DFT results

| Crystal | Space group | Case | Theory | Remark | Theoretical band gap [eV] | expt. |
|---|---|---|---|---|---|---|
| Ga2AlP3 | P3m1 | (11-20)-oriented surface, film thickness 5.7 Å | GLLB-SC | - | 1.13 | - |
| Ba3CdGe4Si | Cm | - | LDA | - | 0.00 | - |
| InGaAl4P6 | Cm | - | HSE06@PBE | - | 2.27 | - |
| anatase titanium(IV) oxide | - | (110)-oriented surface, film thickness 6.7 Å | PBEsol | - | 2.21 | bulk TiO2 (anatase, I41/amd): band gap 3.2 eV (bulk) |
| PbCdTe2 | R-3m | (11-20) surface, 6.6 Å film | PBE | doubtful: the gap is so narrow that the bands may be crossed or inverted | 0.11 | - |
| tetragonal zirconium(IV) oxide | - | (100)-oriented surface, film thickness 16.3 Å | HSE06@PBE | - | 5.42 | bulk ZrO2 (tetragonal, P42/nmc): band gap 5.8 eV |
| GaBSb2 | R3m | (11-20)-oriented surface, film thickness 6.0 Å | r2SCAN | - | 0.00 | - |
| Zr4TeS3Se4 | - | isolated sheet | HSE06 | - | 1.10 | - |
| AlCu | R-3m | - | rev-vdW-DF2 | - | 0.00 | AlCu (body-centered orthorhombic): band gap 0 eV (metallic, no gap) |
| monoclinic gallium sesquioxide | - | (100)-oriented surface, film thickness 11.9 Å | HSE06@PBE | - | 3.95 | bulk Ga2O3 (β, C2/m): optical gap 4.7 eV (single crystal, (100) face, UV transmission) |
| PbCdSSe | P6_3mc | (10-10)-oriented surface, film thickness 3.6 Å | HSE06@PBE | - | 2.09 | - |
| TeSe5 | C2 | - | LAK | - | 1.02 | - |
| NaLaTi2O6 | Amm2 | - | PBE | - | 2.11 | - |
| orthorhombic magnesium germanium nitride | - | (010)-oriented surface, film thickness 16.6 Å | PBE0@PBE | - | 4.27 | MgGeN2 (Pna21): band gap 4.28 eV (film, optical transmittance) |
| HfZrS4 | C2/m | sheet, 1 layer | optB88-vdW | - | 1.20 | - |
| Ga3SeS2 | C2/m | sheet, 2 layers | PBEsol+D3 | - | 1.71 | - |
| BeTiCTe | R3m | (11-20)-oriented surface, film thickness 10.0 Å | PBE | doubtful: so small a gap may close between the k-points | 0.02 | - |
| gamma-InSe | R3m | sheet, 1 layer | LDA | - | 1.48 | InSe (gamma, layered, R3m): optical gap 1.9 eV (few layers, 2 layers, photoluminescence) |
| Sb4Se3S3 | - | sheet | LDA | - | 0.81 | - |
| wurtzite zinc monoxide | - | (11-20)-oriented surface, film thickness 4.9 Å | HSE06@PBE | - | 3.25 | bulk ZnO (P63mc): band gap 3.4 eV (0 K) |
| ordered Si0.5Ge0.5O2 | P2_1 | (100)-oriented surface, film thickness 4.3 Å | HSE06@PBE | - | 6.33 | - |
| Ni3Cu2Ag3Sn4 | P2/m | - | PBE | - | 0.00 | - |
| ThAgPO | P4/nmm | (100)-oriented surface, film thickness 5.9 Å | PBEsol | - | 0.00 | - |
| Ni2MnGa | I4/mmm | (100)-oriented surface, film thickness 3.7 Å | PBE | - | 0.00 | bulk Ni2MnGa (phase not stated): band gap 0 eV (metallic, no gap) |